DFT results

HSE03 predicts that GeO$_{6}$PbTiZr (Pmm2) (on the lattice of SnPbZrTiO6) has a calculated direct band gap of 3.861 eV. GGA-PBE predicts that gadolinium nitride (Fm$\bar{3}$m) has a DOS within ~0.2 eV of E$_{F}$ of 0.046 states/eV per atom, a degree of spin polarisation around E$_{F}$ of 84.80 % and a largest on-site spin moment of 7.124 μB. When GdN (Fm-3m) is measured, the ordered moment is 7 μB (film, 79.4 nm, for Gd, SQUID saturation magnetisation). PET-OMAD-S (machine-learned potential) predicts that silica (R32) has a V/N of 16 Å³ per atom. In the lab, SiO2 (P3221) shows a volume of 12.55 Å³/atom (diffraction). PBE+D3(BJ) gives As$_{2}$CO$_{5}$ (Imm2) (on the lattice of Sb2CO5) a calculated band gap of 0.0 eV. GGA-PBEsol predicts that ILa$_{2}$Mn$_{2}$ (P$\bar{6}$m2) (+3% shear strain between [1-100] and [0001]) has a DOS within ~0.2 eV of E$_{F}$ of 1.096 states/eV per atom, a strain energy of 2.206 meV atom⁻¹ and a shear stress σ$_{s}$ of 0.953 GPa. GGA-PBEsol gives a sheet of lead(II) oxide (remark: doubtful) a cell length a of 3.970 Å. GGA-PBEsol gives S$_{3}$Sn$_{5}$Te$_{2}$ (R$\bar{3}$m) a ΔE$_{f}$ of -0.4 eV per atom. PET-OMAD-S (machine-learned potential) predicts that B27-titanium monoboride (-1.6% biaxial strain in the (001) plane) has a strain energy of 7.792 meV atom⁻¹ and an average in-plane stress (tensile positive) of -7.663 GPa. GGA-PBEsol gives pyrite-type RuS2 (Pa-3) (at 6 GPa) a lowest zone-center optical phonon frequency (negative if imaginary) of 185.0 1/cm. PET-OMat-S (machine-learned potential) predicts that RuTl$_{2}$ (I4$_{1}$/amd) has a lowest zone-center optical phonon frequency (negative if imaginary) of -27.01 1/cm. GGA-PBEsol gives rock salt titanium nitride (Fm$\bar{3}$m) (+2% biaxial strain in the (001) plane) a V/N of 10 Å³ per atom. Experiment gives unstrained TiN (Fm-3m) a volume of 9.49 Å³/atom (diffraction). MACE-MPA-0 (machine-learned potential) gives HfO$_{8}$V$_{3}$ (Immm) (at 3 GPa) a V/N of 11 Å³ per atom. GGA-PBEsol gives SiWSe5 (I4mm) a density ρ of 3.478 g/cm3, an average nearest-neighbour interatomic distance of 2.414 Å, a cell length a of 6.270 Å, a unit cell dimension c of 14.74 Å and a mean distance between the selenium site and the 2 closest atoms of 2.538 Å. GGA-PBE predicts that LiNaO$_{6}$TaV (R3) (+2.4% biaxial strain in the (11-20) plane) (remark: doubtful) has an electron effective mass m* of 1.89 m₀. MACE-MPA-0+D3(BJ) (machine-learned potential) predicts that hafnium silicate (Cmmm) has a V/N of 10 Å³ per atom. Experiment gives HfSiO4 (I41/amd) a volume of 10.73 Å³/atom (diffraction). GGA-PBEsol predicts that Pb3CdTe4 (P4/mmm) has a ΔE vs. Imma order of 6.223 meV atom⁻¹. SevenNet-0 (machine-learned potential) gives Au$_{2}$FeO$_{4}$Sc (C2/m) (-1% biaxial strain in the (001) plane) a strain energy of 1.741 meV atom⁻¹ and an average in-plane stress (tensile positive) of -2.047 GPa. SevenNet-0+D3(BJ) (machine-learned potential) predicts that Zn4SnSiO8 (F-43m) has a ΔE$_{f}$ of -1.7 eV per atom. PBE+D3 predicts that As$_{5}$Ga$_{4}$In$_{2}$Sb (P3m1) has a V/N of 26 Å³ per atom. PBE+D3(BJ) gives Na2PbSnO4 (P-6m2) (at 5 GPa) a DOS within ~0.2 eV of E$_{F}$ of 0.116 states/eV per atom. PET-OMat-S (machine-learned potential) gives Ta2Zr4CN5 (P3m1) a bulk modulus B of 240 GPa. PET-OMAD-S (machine-learned potential) gives cubic calcium zirconate (remark: without LO-TO splitting) a highest Γ-point phonon frequency of 598 1/cm. rev-vdW-DF2 predicts that SnGeSeTe (Pm) (+3.6% shear strain between [100] and [010]) (remark: doubtful: two programs disagree under rev-vdW-DF2) has an electron effective mass m* of 0.22 m₀. MACE-MPA-0 (machine-learned potential) gives CoNiPd (P3m1) (+3% biaxial strain in the (11-20) plane) a V/N of 13 Å³ per atom. GW (G₀W₀@PBEsol) predicts that AlGa$_{4}$InP$_{6}$ (R3) (+2% biaxial strain in the (0001) plane) has a calculated band gap of 1.7 eV. MACE-MPA-0 (machine-learned potential) gives Cd$_{2}$SeTe (P4/nmm) (started as P4/nmm) (remark: doubtful: it includes the strain energy of another functional's geometry) a ΔE$_{f}$ of -0.4 eV per atom. LDA gives CO$_{6}$Sn$_{2}$ (C222) a V/N of 16 Å³ per atom. GGA-PBE predicts that a sheet of Mo$_{2}$S$_{3}$Se (-0.75% uniaxial strain along a shortest lattice vector) has a strain energy of 0.681 meV atom⁻¹ and a uniaxial stress (tension positive) of -0.921 N/m. GGA-PBEsol gives Ge$_{2}$N$_{4}$Si (R3m) (+3% biaxial strain in the (11-20) plane) a calculated band gap of 1.5 eV. GGA-PBEsol gives Hf$_{3}$N$_{8}$Si$_{3}$ (R3) an elastic tensor component C$_{13}$ of 85.66 GPa, an elastic tensor component C$_{33}$ of 373.0 GPa, an elastic tensor component C$_{44}$ of 72.79 GPa, a Voigt-Reuss-Hill Poisson ratio ν$_{VRH}$ of 0.295, a polycrystalline longitudinal sound velocity of 5.884 km/s and a transverse acoustic velocity v$_{T}$ in polycrystalline form of 3.174 km/s. r²SCAN gives lautite (AsCuS) (remark: doubtful: it includes the strain energy of another functional's geometry) a ΔE$_{f}$ of -0.2 eV per atom. In experiments on it, the formation enthalpy is -64.3 kJ/mol (at 298 K, by electromotive force measurements). PBE+U predicts that As$_{2}$BaCo$_{2}$O$_{8}$ (R$\bar{3}$) has a V/N of 14 Å³ per atom. Experimentally, As2BaCo2O8 (R-3) has a volume of 13.08 Å³/atom (293 K, diffraction).